How well do first-principles methods describe FeSe (P63/mmc)?

Lattice constant c: calculated: rev-vdW-DF2 4.961 Å; DFT-PBEsol 4.904 Å | lab: 5.88 Å (NiAs type); 5.87 Å (NiAs type, composition may deviate from nominal); 5.958 Å (NiAs type)
Density: calculated: DFT-PBEsol 7.56 g/cm³; rev-vdW-DF2 7.308 g/cm³ | lab: 6.7 g/cm³ (hexagonal, 298 K)
Volume: calculated: DFT-PBEsol 14.76 Å³/atom; SevenNet-0 (machine-learned potential) 15.81 Å³/atom; PET-OMat-S (machine-learned potential) 16.7 Å³/atom; rev-vdW-DF2 15.24 Å³/atom; MACE-MPA-0 (machine-learned potential) 16.03 Å³/atom; DFT (LDA) 14.69 Å³/atom; CHGNet 0.3.0 (machine-learned potential) 15.99 Å³/atom; DFT-PBE 15.92 Å³/atom | lab: 17.02 Å³/atom (diffraction); 17.06 Å³/atom (diffraction)
Formation energy: calculated: DFT-PBEsol -0.127 eV/atom; MACE-MPA-0 (machine-learned potential) -0.076 eV/atom; rev-vdW-DF2 -0.116 eV/atom | lab: -75 kJ/mol, or -0.39 eV/atom (formation enthalpy, NiAs type, 298 K)
Lattice constant a: calculated: rev-vdW-DF2 3.766 Å; DFT-PBEsol 3.728 Å | lab: 3.64 Å (NiAs type); 3.6 Å (NiAs type, given for 50-53 at% Se); 3.644 Å (NiAs type)